Task: estimate the PET-MAD-S 1.6 (machine-learned potential) result for chalcopyrite silver aluminum sulfide.
Answer: mean atomic volume 21.3 Å³/atom
When AgAlS2 (I-42d) is measured, the volume is 20.80 Å³/atom (diffraction).

Task: estimate the PBEsol result for InSc$_4$N$_5$ [C2/m] (uniaxial strain ∥ [010]: -0.5%).
Answer: length of lattice vector a 10.54 Å, unit cell dimension b 3.177 Å, cell parameter along the c axis 7.797 Å, theoretical density 5.315 g/cm^3, ⟨d$_{NN}$⟩ 2.207 Å and minimum first-shell distance around In 2.305 Å